Relaxed structures from a DFT study of Au on B's site in BN (F-43m)

They can include metastable forms and reference structures, such as a clean host or a free molecule. Learned potentials proposed many of the starting structures, and made any amorphous part.

A periodic cell (AuB63N64, charge +1, net moment 3 μB), relaxed in DD-RSH-CAM:
128
Lattice="-7.2194 0 7.2194 0 7.2194 7.2194 -7.2194 7.2194 0" pbc="T T T"
B -3.609 3.61 0.002
Au -7.218 7.219 0.014
B -3.614 1.809 1.809
B -5.41 3.605 1.809
B -1.808 3.615 1.809
B -3.603 5.41 1.809
N -2.706 2.708 2.706
N -4.511 4.512 2.707
N -6.319 6.319 2.71
N -8.118 8.119 2.71
B -3.609 0.004 3.612
B -5.41 1.809 3.605
B -1.808 1.809 3.617
B -7.215 3.609 3.612
B -3.609 3.61 3.611
B -0.002 3.61 3.612
B -9.028 5.41 3.628
B -5.409 5.41 3.617
B -1.808 5.411 3.605
B -7.218 7.219 3.62
B -3.608 7.215 3.612
B -5.409 9.029 3.629
N -4.511 2.708 4.511
N -6.314 4.512 4.512
N -2.707 4.512 4.511
N -8.121 6.317 4.514
N -4.512 6.315 4.512
N -9.925 8.124 4.512
N -6.315 8.122 4.514
N -8.122 9.926 4.512
B -3.603 1.809 5.412
B -9.028 3.625 5.413
B -5.41 3.615 5.412
B -1.808 3.604 5.412
B -10.813 5.41 5.413
B -7.216 5.416 5.418
B -3.614 5.411 5.412
B -9.021 7.222 5.418
B -5.415 7.217 5.418
B -7.22 9.023 5.418
B -3.624 9.029 5.413
B -5.409 10.814 5.413
N -6.318 2.711 6.318
N -8.121 4.514 6.316
N -4.512 4.513 6.314
N -9.923 6.317 6.316
N -6.316 6.317 6.317
N -2.71 6.319 6.318
N -11.727 8.12 6.318
N -8.121 8.122 6.317
N -4.513 8.122 6.316
N -9.925 9.926 6.314
N -6.316 9.924 6.316
N -8.118 11.728 6.318
B -7.218 3.618 7.221
B -3.609 3.61 7.215
B -9.021 5.416 7.223
B -5.415 5.416 7.219
B -10.819 7.22 7.221
B -7.218 7.219 7.221
B -3.617 7.219 7.221
B -9.022 9.023 7.219
B -5.415 9.023 7.223
B -12.577 9.08 7.229
B -7.219 10.821 7.221
B -9.079 12.578 7.229
N -8.118 2.711 8.118
N -9.925 4.513 8.122
N -6.315 4.514 8.122
N -11.727 6.32 8.118
N -8.12 6.317 8.121
N -4.513 6.316 8.122
N -9.923 8.122 8.122
N -6.316 8.121 8.121
N -2.71 8.119 8.118
N -8.121 9.924 8.122
N -4.512 9.926 8.122
N -11.698 9.959 8.127
N -9.958 11.699 8.127
N -6.319 11.728 8.118
N -13.323 8.333 8.331
N -8.333 13.325 8.331
B -5.409 3.627 9.032
B -7.22 5.416 9.024
B -3.626 5.41 9.031
B -9.021 7.217 9.024
B -5.415 7.221 9.024
B -10.811 9.029 9.031
B -7.216 9.023 9.024
B -9.027 10.812 9.032
B -12.575 7.23 9.082
B -14.425 9.082 9.082
B -7.231 12.576 9.083
B -9.081 14.428 9.082
N -8.123 4.513 9.925
N -9.925 6.315 9.925
N -6.316 6.317 9.924
N -8.121 8.122 9.924
N -4.511 8.124 9.925
N -9.925 9.926 9.927
N -6.314 9.926 9.925
N -11.731 11.732 9.927
N -11.698 8.125 9.959
N -13.532 9.959 9.959
N -8.124 11.699 9.959
N -9.958 13.533 9.959
B -5.409 5.41 10.815
B -7.218 7.219 10.822
B -9.027 9.028 10.815
B -10.828 10.829 10.832
N -8.119 6.319 11.726
N -9.955 8.126 11.701
N -6.318 8.12 11.726
N -11.73 9.927 11.733
N -8.124 9.957 11.701
N -13.532 11.702 11.701
N -9.926 11.731 11.733
N -11.701 13.533 11.701
B -9.078 7.23 12.579
B -7.23 9.079 12.579
B -14.426 12.579 12.579
B -12.578 14.428 12.579
N -8.324 8.325 13.33
N -13.332 13.334 13.33
N -9.956 9.957 13.534
N -11.7 11.701 13.534
B -9.079 9.081 14.425
B -12.576 12.578 14.425

A periodic cell (AuB63N64, net moment 2 μB), relaxed in DD-RSH-CAM:
128
Lattice="-7.2194 0 7.2194 0 7.2194 7.2194 -7.2194 7.2194 0" pbc="T T T"
B -3.61 3.609 0
B -3.616 1.805 1.811
B -5.413 3.602 1.811
B -1.806 3.616 1.81
B -3.603 5.413 1.811
N -2.708 2.708 2.71
N -4.511 4.51 2.71
N -6.319 6.318 2.707
N -8.12 8.119 2.707
B -5.417 1.801 3.617
B -1.806 1.806 3.613
B -3.61 3.609 3.614
B -9.028 5.41 3.619
B -5.413 5.412 3.614
B -1.802 5.417 3.617
B -7.219 7.219 3.611
B -3.612 7.221 3.608
B -5.411 9.027 3.619
B -7.216 10.826 3.608
N -4.514 2.706 4.516
N -6.317 4.514 4.512
N -2.706 4.513 4.516
N -8.122 6.316 4.511
N -4.514 6.316 4.512
N -9.925 8.121 4.511
N -6.317 8.121 4.511
N -8.122 9.924 4.512
B -9.036 3.625 5.411
B -5.416 3.613 5.416
B -10.813 5.402 5.411
B -7.219 5.415 5.416
B -3.612 5.416 5.416
B -9.023 7.219 5.416
B -5.416 7.219 5.416
B -10.826 9.022 5.415
B -7.22 9.022 5.416
B -3.626 9.035 5.411
B -9.022 10.825 5.416
B -5.403 10.812 5.411
N -6.324 2.715 6.32
N -8.124 4.516 6.315
N -4.514 4.514 6.315
N -9.922 6.314 6.315
N -6.318 6.317 6.317
N -2.714 6.324 6.32
N -11.724 8.114 6.32
N -8.121 8.12 6.316
N -4.516 8.123 6.316
N -9.925 9.924 6.315
N -6.315 9.921 6.316
N -8.114 11.723 6.32
B -7.223 3.617 7.223
B -3.61 3.609 7.217
B -9.024 5.415 7.224
B -5.416 5.416 7.221
B -10.822 7.215 7.223
B -7.219 7.219 7.222
B -3.616 7.223 7.224
B -9.022 9.021 7.221
B -5.415 9.023 7.224
B -12.591 9.068 7.234
B -7.215 10.82 7.224
B -9.067 12.589 7.234
N -8.125 2.721 8.121
N -9.924 4.514 8.126
N -6.317 4.516 8.123
N -11.719 6.313 8.121
N -8.121 6.317 8.123
N -4.516 6.317 8.123
N -9.922 8.121 8.123
N -6.318 8.12 8.123
N -2.72 8.124 8.121
N -8.121 9.921 8.123
N -4.514 9.924 8.127
N -11.703 9.955 8.122
N -9.955 11.702 8.123
N -6.314 11.717 8.121
N -13.349 8.311 8.313
N -8.309 13.345 8.313
B -5.412 3.621 9.028
B -7.221 5.416 9.029
B -3.622 5.411 9.028
B -9.022 7.218 9.028
B -5.416 7.22 9.029
B -10.817 9.027 9.028
B -7.218 9.021 9.029
B -9.027 10.816 9.028
B -12.59 7.23 9.063
B -14.426 9.069 9.064
B -7.231 12.588 9.063
B -9.068 14.426 9.063
N -8.122 4.515 9.93
N -9.923 6.316 9.93
N -6.316 6.316 9.927
N -11.705 8.123 9.95
N -8.122 8.122 9.927
N -4.515 8.122 9.93
N -9.927 9.927 9.922
N -6.316 9.922 9.93
N -11.73 11.73 9.921
N -9.953 13.534 9.95
N -13.536 9.953 9.95
N -8.122 11.704 9.95
B -7.219 7.219 10.835
B -9.031 9.031 10.816
B -10.829 10.828 10.827
B -7.222 10.831 10.827
B -12.626 12.625 10.816
B -10.826 14.436 10.828
N -8.114 6.324 11.739
N -9.966 8.128 11.693
N -6.325 8.113 11.739
N -11.733 9.925 11.725
N -8.128 9.966 11.693
N -13.529 11.691 11.693
N -9.925 11.732 11.725
N -11.693 13.529 11.694
B -9.08 7.263 12.597
B -7.264 9.082 12.597
B -14.394 12.575 12.597
B -12.578 14.394 12.598
N -8.373 8.377 13.35
N -13.285 13.28 13.35
N -9.975 9.975 13.536
N -11.683 11.682 13.536
Au -7.22 7.219 14.349
B -9.09 9.091 14.416
B -12.569 12.566 14.417

A periodic cell (AuB63N64, charge -1, net moment 1 μB), relaxed in DD-RSH-CAM with forces of up to 0.20 eV/Å left:
128
Lattice="-7.2194 0 7.2194 0 7.2194 7.2194 -7.2194 7.2194 0" pbc="T T T"
N -2.707 2.707 2.707
N -4.512 4.512 2.708
N -6.316 6.316 2.723
N -8.122 8.121 2.723
B -3.61 3.609 3.612
B -9.03 5.408 3.621
B -5.414 5.414 3.618
B -7.219 7.219 3.616
B -9.025 9.024 3.617
B -5.409 9.03 3.621
N -4.514 2.705 4.514
N -6.314 4.511 4.516
N -2.706 4.513 4.514
N -8.123 6.315 4.517
N -4.51 6.315 4.516
N -9.928 8.123 4.516
N -6.316 8.122 4.517
N -8.124 9.927 4.516
B -5.418 3.607 5.421
B -7.219 5.412 5.417
B -3.605 5.418 5.421
B -9.027 7.219 5.417
B -5.412 7.219 5.417
B -10.833 9.02 5.421
B -7.22 9.026 5.417
B -9.021 10.831 5.421
N -6.324 2.71 6.321
N -8.123 4.514 6.316
N -4.512 4.512 6.318
N -9.925 6.315 6.316
N -6.317 6.317 6.318
N -2.706 6.324 6.322
N -11.732 8.114 6.322
N -8.122 8.121 6.318
N -4.513 8.122 6.316
N -9.927 9.925 6.318
N -6.316 9.923 6.316
N -8.115 11.728 6.321
B -7.222 3.608 7.222
B -9.027 5.413 7.221
B -5.413 5.414 7.222
B -10.833 7.216 7.223
B -7.219 7.219 7.221
B -3.605 7.221 7.222
B -9.026 9.024 7.222
B -5.412 9.025 7.221
B -10.829 10.828 7.225
B -7.217 10.83 7.222
B -12.607 9.054 7.253
B -9.051 12.603 7.253
N -8.12 2.715 8.118
N -9.927 4.513 8.122
N -6.316 4.515 8.122
N -11.727 6.318 8.118
N -8.122 6.317 8.12
N -4.513 6.316 8.122
N -9.925 8.122 8.122
N -6.317 8.121 8.12
N -2.711 8.119 8.118
N -8.122 9.923 8.122
N -4.512 9.925 8.122
N -11.704 9.954 8.127
N -9.954 11.703 8.127
N -6.318 11.723 8.118
N -13.349 8.317 8.355
N -8.309 13.34 8.354
B -9.023 3.61 9.021
B -10.83 5.416 9.021
B -7.22 5.413 9.026
B -9.026 7.218 9.026
B -5.413 7.219 9.026
B -10.82 9.026 9.033
B -7.218 9.024 9.026
B -3.609 9.022 9.021
B -12.632 10.838 9.034
B -9.026 10.819 9.034
B -5.416 10.827 9.021
B -10.837 12.631 9.033
B -12.6 7.242 9.07
B -14.416 9.062 9.071
B -7.241 12.595 9.071
B -9.058 14.415 9.07
N -8.124 4.512 9.924
N -9.927 6.315 9.924
N -6.315 6.315 9.92
N -8.123 8.123 9.92
N -4.512 8.123 9.924
N -9.928 9.927 9.923
N -6.314 9.925 9.924
N -11.73 11.73 9.923
N -11.699 8.121 9.96
N -13.538 9.961 9.961
N -8.12 11.696 9.961
N -9.959 13.536 9.96
B -9.02 5.418 10.829
B -10.831 7.224 10.828
B -7.219 7.219 10.828
B -9.031 9.031 10.818
B -5.418 9.019 10.829
B -14.434 10.827 10.828
B -10.829 10.828 10.829
B -7.224 10.83 10.828
B -12.627 12.626 10.818
B -10.827 14.433 10.829
N -8.118 6.32 11.718
N -9.968 8.123 11.687
N -6.32 8.117 11.718
N -11.732 9.926 11.728
N -8.123 9.969 11.685
N -13.535 11.688 11.686
N -9.926 11.731 11.728
N -11.69 13.534 11.688
B -9.06 7.266 12.589
B -10.837 9.032 12.628
B -7.265 9.064 12.589
B -12.626 10.819 12.627
B -9.032 10.838 12.627
B -14.393 12.593 12.589
B -10.82 12.625 12.628
B -12.598 14.391 12.59
N -8.351 8.359 13.302
N -13.307 13.298 13.302
N -9.967 9.968 13.534
N -11.691 11.69 13.534
Au -7.218 7.22 14.407
B -9.058 9.061 14.394
B -10.829 10.829 14.429
B -12.6 12.596 14.395

A periodic cell (AuB63N64, charge -2), relaxed in DD-RSH-CAM:
128
Lattice="-7.2194 0 7.2194 0 7.2194 7.2194 -7.2194 7.2194 0" pbc="T T T"
B -3.605 1.801 1.803
B -5.417 3.614 1.803
N -2.703 2.708 2.708
N -4.51 4.516 2.708
N -6.317 6.323 2.719
N -8.115 8.121 2.719
B -7.226 3.613 3.614
B -3.606 3.612 3.613
B -9.028 5.409 3.62
B -5.417 5.423 3.612
B -10.825 7.212 3.614
B -7.216 7.222 3.61
B -9.015 9.021 3.612
N -4.51 2.708 4.515
N -6.313 4.516 4.516
N -2.703 4.516 4.515
N -8.12 6.318 4.518
N -4.511 6.319 4.516
N -9.922 8.125 4.515
N -6.313 8.126 4.519
N -8.119 9.928 4.516
B -9.029 3.618 5.412
B -5.417 3.611 5.425
B -10.819 5.409 5.412
B -7.217 5.415 5.417
B -3.605 5.423 5.425
B -9.023 7.221 5.417
B -5.41 7.223 5.417
B -10.827 9.021 5.425
B -7.215 9.028 5.417
B -9.015 10.833 5.425
N -6.317 2.721 6.323
N -8.12 4.518 6.318
N -4.511 4.517 6.318
N -9.92 6.318 6.317
N -6.315 6.32 6.32
N -2.714 6.323 6.322
N -11.718 8.121 6.322
N -8.118 8.123 6.32
N -4.513 8.126 6.318
N -9.922 9.927 6.319
N -6.312 9.925 6.318
N -8.115 11.724 6.323
B -7.216 3.608 7.224
B -9.023 5.415 7.222
B -5.41 5.416 7.225
B -10.83 7.222 7.224
B -7.216 7.222 7.224
B -3.602 7.222 7.224
B -9.022 9.028 7.224
B -5.409 9.029 7.223
B -10.826 10.831 7.232
B -7.216 10.836 7.224
B -12.603 9.054 7.267
B -9.049 12.608 7.267
N -8.115 2.72 8.12
N -9.922 4.516 8.124
N -6.312 4.519 8.125
N -11.718 6.323 8.12
N -8.118 6.32 8.123
N -4.513 6.319 8.125
N -9.919 8.126 8.125
N -6.314 8.124 8.123
N -2.714 8.121 8.12
N -8.12 9.925 8.125
N -4.51 9.928 8.125
N -11.689 9.968 8.124
N -9.963 11.695 8.124
N -6.317 11.724 8.12
N -13.306 8.352 8.356
N -8.345 13.311 8.356
B -9.015 3.611 9.022
B -10.827 5.423 9.022
B -7.215 5.416 9.03
B -9.022 7.223 9.03
B -5.409 7.221 9.03
B -10.82 9.033 9.036
B -7.217 9.029 9.03
B -12.624 10.838 9.036
B -9.028 10.825 9.036
B -10.832 12.63 9.036
B -12.604 7.264 9.056
B -14.393 9.053 9.056
B -7.259 12.61 9.056
B -9.047 14.399 9.056
N -8.119 4.516 9.927
N -9.922 6.319 9.927
N -6.312 6.319 9.925
N -8.12 8.126 9.925
N -4.51 8.126 9.927
N -9.924 9.93 9.929
N -6.313 9.928 9.927
N -11.728 11.733 9.929
N -11.688 8.125 9.969
N -13.533 9.969 9.969
N -8.119 11.694 9.969
N -9.963 13.539 9.969
B -9.015 5.423 10.834
B -10.826 7.232 10.833
B -7.216 7.222 10.837
B -12.624 9.034 10.84
B -9.028 9.034 10.827
B -5.418 9.02 10.834
B -14.425 10.831 10.833
B -10.826 10.832 10.834
B -12.624 12.629 10.827
N -8.115 6.323 11.723
N -9.963 8.125 11.694
N -6.317 8.121 11.723
N -11.728 9.93 11.733
N -8.118 9.969 11.693
N -13.533 11.694 11.693
N -9.924 11.733 11.733
N -11.688 13.539 11.694
B -9.05 7.266 12.61
B -10.833 9.034 12.632
B -7.26 9.055 12.611
B -12.623 10.825 12.631
B -14.392 12.608 12.611
B -12.602 14.397 12.61
N -8.353 8.36 13.309
N -13.299 13.303 13.309
N -9.964 9.97 13.538
N -11.687 11.693 13.538
Au -7.215 7.222 14.428
B -9.048 9.054 14.4
B -10.826 10.831 14.431
B -12.604 12.609 14.401

A periodic cell (AuB63N64, charge +4), relaxed in DD-RSH-CAM with forces of up to 0.12 eV/Å left:
128
Lattice="-7.2194 0 7.2194 0 7.2194 7.2194 -7.2194 7.2194 0" pbc="T T T"
B -1.875 1.869 0.013
B -3.614 3.607 0.013
B -5.352 5.344 0.013
Au -7.223 7.216 0.069
B -3.626 1.814 1.811
B -5.406 3.594 1.812
B -1.821 3.619 1.812
B -3.602 5.399 1.811
B -0.017 1.883 1.868
B -5.34 7.198 1.866
N -2.712 2.705 2.701
N -4.515 4.508 2.7
N -6.328 6.319 2.695
N -8.119 8.113 2.694
B -3.618 0.023 3.611
B -1.82 1.814 3.614
B -7.198 3.601 3.611
B -3.613 3.607 3.603
B -0.028 3.612 3.611
B -9.031 5.406 3.634
B -5.406 5.399 3.614
B -1.821 5.399 3.591
B -7.223 7.217 3.623
B -3.609 7.189 3.611
B -5.415 9.026 3.634
N -4.513 2.706 4.502
N -6.316 4.509 4.503
N -2.713 4.507 4.502
N -8.125 6.314 4.507
N -4.516 6.309 4.503
N -9.931 8.123 4.502
N -6.321 8.119 4.508
N -8.13 9.924 4.503
B -5.361 0.032 5.346
B -7.191 1.861 5.344
B -0.037 5.352 5.344
B -1.867 7.18 5.346
B -3.599 1.814 5.394
B -9.029 3.623 5.417
B -5.405 3.621 5.393
B -1.822 3.592 5.394
B -10.815 5.408 5.418
B -7.218 5.415 5.415
B -3.627 5.399 5.394
B -9.024 7.221 5.415
B -5.423 7.212 5.415
B -7.229 9.017 5.415
B -3.631 9.023 5.418
B -5.417 10.808 5.417
N -6.317 2.71 6.308
N -8.123 4.511 6.313
N -4.514 4.508 6.304
N -9.929 6.315 6.312
N -6.32 6.313 6.311
N -2.717 6.311 6.308
N -11.729 8.122 6.308
N -8.127 8.119 6.311
N -4.518 8.118 6.312
N -9.933 9.925 6.305
N -6.323 9.921 6.312
N -8.129 11.722 6.309
B -5.347 1.872 7.173
B -7.221 3.628 7.214
B -3.614 3.607 7.173
B -1.88 5.341 7.172
B -9.024 5.415 7.222
B -5.422 5.416 7.212
B -10.811 7.218 7.214
B -7.223 7.216 7.217
B -3.635 7.215 7.214
B -9.024 9.017 7.212
B -5.423 9.017 7.221
B -7.226 10.803 7.214
N -8.12 2.706 8.113
N -9.931 4.508 8.12
N -6.319 4.511 8.117
N -11.734 6.318 8.112
N -8.126 6.313 8.117
N -4.517 6.313 8.117
N -9.929 8.12 8.117
N -6.321 8.118 8.117
N -2.713 8.114 8.112
N -8.128 9.921 8.118
N -4.515 9.923 8.119
N -11.703 9.956 8.143
N -9.961 11.696 8.142
N -6.327 11.725 8.112
N -13.312 8.345 8.307
N -8.354 13.306 8.307
B -5.419 3.636 9.03
B -7.228 5.416 9.018
B -3.643 5.411 9.028
B -9.023 7.211 9.017
B -5.423 7.221 9.017
B -10.803 9.021 9.03
B -7.218 9.016 9.017
B -9.028 10.796 9.03
B -1.887 7.234 9.085
B -7.21 12.55 9.087
N -8.129 4.508 9.922
N -9.932 6.31 9.921
N -6.321 6.315 9.922
N -8.126 8.118 9.921
N -4.514 8.123 9.921
N -9.927 9.92 9.93
N -6.317 9.924 9.921
N -11.738 11.731 9.929
N -11.703 8.133 9.954
N -13.527 9.959 9.955
N -8.138 11.693 9.955
N -9.963 13.518 9.954
B -5.422 5.412 10.809
B -7.224 7.217 10.804
B -9.025 9.019 10.81
B -5.406 9.033 10.81
B -10.833 10.825 10.834
N -8.127 6.312 11.72
N -9.947 8.13 11.711
N -6.319 8.121 11.72
N -11.734 9.924 11.736
N -8.135 9.94 11.711
N -13.531 11.712 11.712
N -9.931 11.727 11.736
N -11.72 13.521 11.711
N -8.295 8.284 13.344
N -13.371 13.366 13.344
N -9.951 9.944 13.531
N -11.716 11.708 13.531

A periodic cell (AuB63N64, charge +2), relaxed in DD-RSH-CAM with forces of up to 0.20 eV/Å left:
128
Lattice="-7.2194 0 7.2194 0 7.2194 7.2194 -7.2194 7.2194 0" pbc="T T T"
B -1.905 1.908 0.007
B -3.609 3.609 0.012
B -5.315 5.31 0.007
B -1.849 0.025 1.838
B -3.626 1.813 1.824
B -0.024 1.854 1.839
B -5.406 3.591 1.824
B -1.813 3.627 1.824
B -7.194 5.365 1.839
B -3.593 5.406 1.824
B -5.37 7.194 1.838
N -2.71 2.71 2.717
N -4.509 4.509 2.717
N -6.316 6.316 2.7
N -8.122 8.122 2.7
B -3.601 0.008 3.605
B -5.411 1.808 3.627
B -1.811 1.81 3.618
B -7.212 3.618 3.605
B -3.61 3.609 3.619
B -0.007 3.601 3.605
B -9.022 5.415 3.614
B -5.408 5.408 3.619
B -1.808 5.41 3.627
B -7.219 7.219 3.614
B -3.617 7.21 3.606
B -5.417 9.022 3.613
N -4.513 2.706 4.523
N -6.317 4.515 4.511
N -2.706 4.512 4.522
N -8.121 6.317 4.506
N -4.515 6.317 4.511
N -9.924 8.121 4.511
N -6.318 8.12 4.506
N -8.122 9.922 4.511
B -7.26 1.903 5.376
B -9.04 3.637 5.412
B -5.413 3.622 5.411
B -10.803 5.397 5.413
B -7.219 5.42 5.418
B -3.621 5.412 5.411
B -12.541 7.179 5.378
B -9.02 7.219 5.418
B -5.419 7.219 5.418
B -1.897 7.258 5.379
B -10.817 9.026 5.411
B -7.22 9.018 5.418
B -3.636 9.04 5.413
B -9.026 10.815 5.411
B -5.398 10.801 5.412
B -7.179 12.535 5.377
N -6.326 2.721 6.32
N -8.126 4.518 6.316
N -4.515 4.515 6.315
N -9.922 6.313 6.316
N -6.318 6.319 6.317
N -2.718 6.326 6.321
N -11.721 8.112 6.321
N -8.12 8.119 6.317
N -4.517 8.125 6.317
N -9.924 9.922 6.315
N -6.313 9.92 6.316
N -8.113 11.716 6.32
B -5.367 1.856 7.199
B -7.229 3.632 7.229
B -3.609 3.61 7.199
B -9.022 5.417 7.229
B -5.421 5.421 7.221
B -1.852 5.363 7.198
B -10.81 7.209 7.229
B -7.219 7.219 7.225
B -3.629 7.228 7.229
B -9.018 9.016 7.221
B -5.417 9.02 7.229
B -7.21 10.806 7.229
N -8.136 2.73 8.128
N -9.924 4.515 8.134
N -6.319 4.519 8.125
N -11.712 6.303 8.127
N -8.121 6.318 8.128
N -4.517 6.319 8.125
N -9.921 8.118 8.125
N -6.317 8.12 8.128
N -2.726 8.135 8.127
N -11.713 9.945 8.123
N -8.119 9.919 8.125
N -4.514 9.923 8.133
N -9.944 11.712 8.123
N -6.302 11.707 8.128
N -13.398 8.268 8.259
N -8.26 13.389 8.26
B -5.417 3.624 9.022
B -7.223 5.421 9.032
B -3.624 5.415 9.022
B -9.018 7.215 9.032
B -5.421 7.222 9.032
B -10.815 9.022 9.022
B -7.216 9.016 9.033
B -9.022 10.813 9.022
N -8.123 4.52 9.94
N -9.919 6.316 9.941
N -6.317 6.317 9.937
N -11.72 8.124 9.93
N -8.121 8.12 9.937
N -4.519 8.122 9.94
N -13.535 9.939 9.931
N -9.928 9.927 9.916
N -6.316 9.918 9.941
N -11.731 11.729 9.917
N -8.123 11.718 9.93
N -9.938 13.533 9.93
B -5.407 5.404 10.811
B -7.219 7.219 10.84
B -9.032 9.034 10.811
B -10.829 10.828 10.82
N -9.967 8.139 11.697
N -11.736 9.922 11.717
N -8.137 9.97 11.694
N -13.522 11.687 11.695
N -9.923 11.735 11.717
N -11.69 13.518 11.697
N -8.105 6.332 11.769
N -6.333 8.106 11.77
N -8.399 8.41 13.403
N -13.26 13.248 13.403
N -9.983 9.983 13.536
N -11.675 11.673 13.537
Au -7.217 7.217 14.225
